## Si₂CGe (space group Cm)
PET-MAD-S 1.6 (machine-learned potential) results
atomic volume: 16.0 A^3/atom

## BiSbSe2Te (space group R3m)
r2SCAN+D3(BJ) results
atomic volume: 29.8 A^3/atom

## ordered CoPTe₀.₇₅Se₀.₂₅ (space group Pc)
HSE06 results
atomic volume: 16.2 A^3/atom

## SrSe₃ (space group P-42₁m)
r2SCAN+rVV10 results
atomic volume: 25.8 A^3/atom

## CdTe (space group P4₂/mnm)
PET-MAD-S 1.6 (machine-learned potential) results
atomic volume: 37.0 A^3/atom
experiment: CdTe (F-43m): volume 34.01 Å³/atom (diffraction)

## BaAu₃Ge (space group P4/nmm)
SOGGA results
atomic volume: 22.2 A^3/atom

## TiSi₃C₄ (space group Cm)
PBEsol results
atomic volume: 11.0 A^3/atom

## Ta2Ir2AlSb (space group I-42d)
r2SCAN results
atomic volume: 19.0 A^3/atom